Computed values

Formula & Space group & Case & expt. & Functional & Atomic volume [A^3/atom] \\
\hline
Al3CoMn2 & P4/mmm & -3% isotropic strain within the (001) plane & - & GGA-PBEsol & 12.0 \\
Sn7Au2Ca & I4/mmm & - & - & GGA-PBEsol & 25.6 \\
AlGa4In2P7 & R3m & - & - & PET-OMAD-S (machine-learned potential) & 21.6 \\
FeCo2Ni2 & R3m & +0.75% biaxial strain in the (0001) plane & - & GGA-PBEsol & 10.6 \\
Li2AgIn & F-43m & - & volume 17.74 Å³/atom (diffraction) & DFT-LDA & 16.3 \\
Sn2GeSe3 & C2/c & - & - & PET-MAD-S 1.6 (machine-learned potential) & 25.9 \\
Au3Cu & Pmmn & - & Au3Cu (Pm-3m): volume 17.07 Å³/atom (diffraction) & EAM (force field) & 15.3 \\
LiEuBi & P63/mmc & - & - & GGA-PBEsol & 25.9 \\
SnAg4Pd2Mg8Si & C2/m & pressurized to 6 GPa & - & r²SCAN & 16.7 \\
Ga2CdS2Se2 & P1 & - & - & GGA-PBEsol & 23.7 \\
SrLaCu2Ge12 & I4/mmm & - & - & GGA-PBEsol & 20.0 \\
Ga4SnS7 & Pc & -2% isotropic strain within the (001) plane & unstrained Ga4SnS7 (Pc): volume 22.91 Å³/atom (293 K, diffraction) & GGA-PBEsol & 22.4 \\